Simulation summary

| formula | symmetry | case | method | remark | result | observed |
|---|---|---|---|---|---|---|
| cadmium chloride | R-3m | - | DFT (LDA) | doubtful: it includes the strain energy of another functional's geometry | ΔEf -1.25 eV per atom | formation enthalpy -391.5 kJ/mol (298 K) |
| CdHgS2 | P3m1 | (11-20) surface plane, 4.2 Å thick film | HSE06@PBE | - | electron affinity χ 3.85 eV | - |
| B2 ruthenium aluminide | Pm-3m | - | DFT-r2SCAN | - | Poisson's ratio (Voigt–Reuss–Hill average) 0.275; longitudinal sound speed in the polycrystalline material 6.864 km s⁻¹; transverse acoustic velocity vT in polycrystalline form 3.824 km s⁻¹; θD from the mean sound velocity 535.5 K | Poisson's ratio 0.28 (polycrystal, experimental column of Table 8) |
| alpha-ZrSi | Pnma | (010) surface, 5.7 Å film | DFT (LDA) | doubtful: it includes the strain energy of another functional's geometry | surface formation energy 2.10 J m-2 | - |
| MoNi4 | I4/m | (110) surface plane, 8.1 Å thick film | DFT-PBE | - | work function Φ 4.55 eV | - |
| GeSi3O8 | Pmmm | neutral O vacancy (site 2 of 4), 36-atom cell, from the pure elements | MACE-MPA-0 (machine-learned potential) | - | E_f 6.69 eV | - |
| ilmenite-type lithium niobate | R-3 | Ge substituting for Nb, 1/8 substitution | DFT-PBE | - | calculated largest spacing between adjacent energy levels near the Fermi level 3.428 eV; calculated energy separation between the highest filled and lowest empty states 0.000 eV | undoped LiNbO3 (phase not stated): band gap 4.19 eV (6 K, indirect, optical absorption) |
| Li | Im-3m | (110) surface, 9.7 Å film | DFT-PBEsol | - | work function Φ 3.32 eV | Li (Im-3m): work function 2.9 eV |
| Mg2OsH6 | Fm-3m | (111) surface plane, 11.5 Å thick film | SCAN | doubtful: it includes the strain energy of another functional's geometry | surface formation energy 0.56 J m-2 | - |
| alpha-cristobalite-like carbon dioxide | - | Sb substituting for C, 12.5% Sb doping | HSE06@PBE | - | calculated largest spacing between adjacent energy levels near the Fermi level 3.181 eV; calculated energy separation between the highest filled and lowest empty states 1.500 eV; net spin magnetic moment per cell 1 Bohr magnetons; maximum spin magnetic moment on a single atom 0.218 Bohr magnetons | - |
| rock salt zirconium nitride | - | (110) surface plane, 9.8 Å thick film | DFT-PBE | - | ⟨dNN⟩ 2.219 Å; film thickness t from the outermost nuclear positions 7.957 Å; shortest nearest-neighbor distance 2.179 Å | - |
| PbSn3O8 | Cmmm | (010) surface plane, 6.8 Å thick film | DFT-PBEsol | - | surface formation energy 0.87 J m-2 | - |